HfONH (space group Pnma) by a fit to the RPA's screening (on r2SCAN's bands) -> range-separation parameter of the model dielectric function 1.49 Å⁻¹
CsRbCrO4 (space group C2/m) by r2SCAN meta-GGA -> first-stage gravimetric O2 release capacity 2.1 %
dicobalt arsenide (space group P-62m) by DFT (PBE) -> magnetic moment per atom 0.38 μB/atom
Tl2PdBrF3 (space group Amm2) by r2SCAN meta-GGA -> density ρ 7.01 g/cc, cohesive energy per atom 3.23 eV atom⁻¹
SrCrO2 (space group P4/mmm) by r2SCAN+U -> magnetic moment per atom 0.00 μB/atom
BaCuTeF (space group P4/nmm) by r2SCANh -> formation energy -2.21 eV atom⁻¹
TiCl2F (space group Immm) by r2SCAN+U -> formation energy -2.53 eV atom⁻¹
yavapaiite (ferric potassium sulfate) by r2SCAN+U -> largest site-resolved magnetic moment 4.04 μ_B, saturation magnetisation μ_0M_s 0.00 T, FM stabilisation energy against the most favourable competing order -5 meV per magnetic atom
iron diantimonide (space group Pnnm) by DFT (PBE) -> largest site-resolved magnetic moment 0.79 μ_B, saturation magnetisation μ_0M_s 0.00 T, unsigned degree of spin polarisation at EF 0.0 %, FM stabilisation energy against the most favourable competing order -9 meV per magnetic atom
scheelite hafnium germanate by r2SCAN meta-GGA -> density ρ 8.45 g/cc, cohesive energy per atom 6.42 eV atom⁻¹
Na5Mn4O10 (space group P1) by r2SCAN+U -> density ρ 4.12 g/cc
hafnium fluoride (space group Pnma) by HSE06 hybrid DFT -> theoretical energy band gap 8.34 eV
Cs3NaPb8O18 (space group R-3m) by r2SCAN+rVV10 -> formation energy -1.18 eV atom⁻¹
LuBiF6 (space group P-6) by r2SCAN meta-GGA -> formation energy -3.47 eV atom⁻¹
RbCuFeF6 (space group P1) by r2SCAN+rVV10 -> current spin polarization along the optimal direction 0.0 %, largest altermagnetic splitting between spin-up and spin-down bands 0.00 eV, avg. altermagnetic splitting ΔE_avg 0.000 eV
Mg2Mn3Si5P10 (space group P1) by r2SCAN meta-GGA -> mean atomic volume 20.1 Å3/atom
K3FeAs2 (space group Ibam) by r2SCAN meta-GGA -> magnetic moment per atom 0.00 μB/atom
Li2NiW2O8 (space group P-1) by r2SCAN+U -> largest site-resolved magnetic moment 1.71 μ_B, saturation magnetisation μ_0M_s 0.00 T, FM stabilisation energy against the most favourable competing order -4 meV per magnetic atom [expt.: ordered moment = 1.8 μB (for Ni, at 1.5 K, by neutron diffraction, on a powder)]
Ti2CSb2 (space group P63/mmc) by DFT (PBE) -> magnetic moment per atom 0.00 μB/atom
LaSnF7 (space group Pmmn) by r2SCAN meta-GGA -> density ρ 5.00 g/cc, energy above the convex hull of competing phases 62 meV/atom, cohesive energy per atom 4.94 eV atom⁻¹
Ra2ThSbO6 (space group R-3) by r2SCAN meta-GGA -> formation energy -2.83 eV atom⁻¹
CaPtO3 (space group Cmcm) by r2SCAN meta-GGA -> O2 release energy 2.45 eV per molecule, first-stage gravimetric O2 release capacity 5.7 %
NiCoAlO4 (space group Imma) by r2SCAN+U -> G 105 GPa, E 270 GPa
Ba2SiO3(CO3) (space group P1) by r2SCAN meta-GGA -> mean atomic volume 16.0 Å3/atom